DFT results

When Y2Ni2S (R-3m) is calculated with GGA-PBEsol (remark: the magnetic order is undecided), the magnetic moment per atom is 0.0 μB per atom.
When AlScBeO4 (Pnma) is calculated with r²SCAN, the shear modulus is 82 GPa and the modulus of elasticity in tension is 213 GPa.
We ran r²SCAN on the (101) surface of V5Mn4Fe2 (P4/mmm) and found that its surface energy γ is 2.4 J/m².
When Cu2SiSe3 (Imm2) is calculated with r2SCAN+rVV10, the density ρ is 5.31 g/cm3, the energy relative to competing phases is 25 meV atom⁻¹ and the atomization energy per atom is 3.87 eV/atom. Measurements on Cu2SiSe3 (β, monoclinic, Cc) find a density of 5.237 g/cm³ (X-ray density).
When ZnMn2MgRb2As4 (C222) is calculated with r²SCAN, the magnetic moment per atom is 0.8 μB per atom.
When Zn2La2O5 (Pnma) is calculated with r²SCAN, the enthalpy of formation is -2.7 eV/atom.
We ran r²SCAN on TmLu3Al8 (Pmmm) and found that its density ρ is 6.43 g/cm3, its energy relative to competing phases is 41 meV atom⁻¹ and its electronic DOS g(E_F) is 0.32 per eV per atom.
When Mn6Ge (C2/m) is calculated with r²SCAN (remark: the magnetic order is undecided), the maximum atomic magnetic moment μ_max is 3.65 μ_B, the volume magnetization μ_0M is 0.81 T and the abs(P(E_F)) is 45 %.
We ran r2SCANh on NiPb26S27 (R3m) and found that its density ρ is 7.43 g/cm3.
When the (100) Mo3HfC3 surface (Pm-3m) is calculated with RPBE (remark: on the Mo2C side of (100), next to C and Mo), the RPBE activation energy for N2 dissociation from the gas phase is 1.34 eV, the RPBE activation energy for N2* dissociation is 1.57 eV, the transition-state energy E_TS for dissociative adsorption of N2 with the RPBE functional is 1.34 eV and the RPBE dissociative adsorption energy of N2 (adjacent fragments) is -1.61 eV.
We ran r2SCAN+rVV10 on Ga4La3Ba (Pmm2) and found that its density ρ is 5.90 g/cm3, its energy relative to competing phases is 54 meV atom⁻¹, its atomization energy per atom is 3.98 eV/atom and its electronic DOS g(E_F) is 0.75 per eV per atom.
We ran r2SCAN+U on the (110) surface of Ce3(PO4)4 (P-1) (on: anion) and found that its anion-site hydrogen adsorption energy ΔE_ads is -1.83 eV.
When AlNi4Mg12Ca2LiO20 (P-1) is calculated with r2SCAN+U+rVV10, without spin-orbit coupling, over all directions, the CBM effective mass is 2.96 mₑ.
We ran r2SCAN+U+rVV10 on Mn2Ti2F15 (P21) and found that its cell volume per atom is 14 Å3/atom.
When Ir2OsW (Cmcm) is calculated with r2SCAN, from the Fermi surface, the average plasma frequency ω_p is 4.46 eV.
When Dy14In2O25 (P1) is calculated with r²SCAN (remark: 4f moments left out), the magnetic moment per atom is 0.0 μB per atom.
We ran r2SCAN+rVV10 on the (0001) V2Mg2O7 surface (P-3) (remark: a learned potential puts a cut that couldn't be used 0.22 J/m² lower) and found that its semi-local DFT ionization potential (IP) is 9.62 eV and its semilocal EA is 7.28 eV.
We ran r2SCAN+rVV10 on V2Ni2O7 (P21/c) and found that its shear modulus is 61 GPa and its modulus of elasticity in tension is 156 GPa.
When the (001) Sn2InAgSe2S4 surface (I41/amd) is calculated with r²SCAN, the IP is 5.8 eV.
We ran r2SCAN+rVV10 on RbAl2Hf2N5 (P-3m1) and found that its Wulff area fraction of the main facet family is 55 %, its particle elongation (Gibbs–Wulff construction) is 1, its sphericity Ψ of the equilibrium particle shape is 0.76 and its formation energy at a particle size of 5 nm is -1.405 eV/atom.
When the (100) surface of HfCo5 (F-43m) is calculated with r²SCAN, the workfunction is 4.5 eV.
When Cr4Ni3O9 (C2/c) is calculated with r²SCAN, the K_0 is 194 GPa.
When the (100) Be4CdTe5 surface (Cmc21) is calculated with r2SCAN+rVV10, the surface energy γ is 0.4 J/m².
When a neutral N vacancy in TiRe4N3 (P-6m2) (N-rich) is calculated with r²SCAN, the formation energy is 0.1 eV.
We ran r2SCAN+rVV10 on the (001) Ta5CuBiAg5Cs12Te20Se4 surface (F222) (remark: may be polar) and found that its surface energy γ is 0.2 J/m².
We ran r²SCAN on Ir4MnW3 (P2/m) and found that its K_0 is 308 GPa.
When HgMgTe2 (R3m) is calculated with r2SCANh, the cell volume per atom is 34 Å3/atom.
We ran r²SCAN on the (211) VZr2Si2 surface (P4/mbm) and found that its surface energy γ is 2.0 J/m².
When Ag4SO4Te (P213) is calculated with HSE, the cell volume per atom is 18 Å3/atom.
We ran r²SCAN on Na2O (Fm-3m) and found that its K_0 is 53 GPa. Experimentally, Na2O (Fm-3m) has a bulk modulus of 55.6 GPa (synchrotron powder X-ray diffraction in a diamond anvil cell).
We ran r2SCAN+rVV10 on the (001) MgNa2Cl4 surface (Imma) and found that its surface energy γ is 0.3 J/m².
We ran the study of adsorption in HSE06+D4 (starting from r2SCAN's structures) on the (101) rutile-type PdF2 surface (slab: large) and found that its HSE06-D4 adsorption energy of CO is -0.95 eV.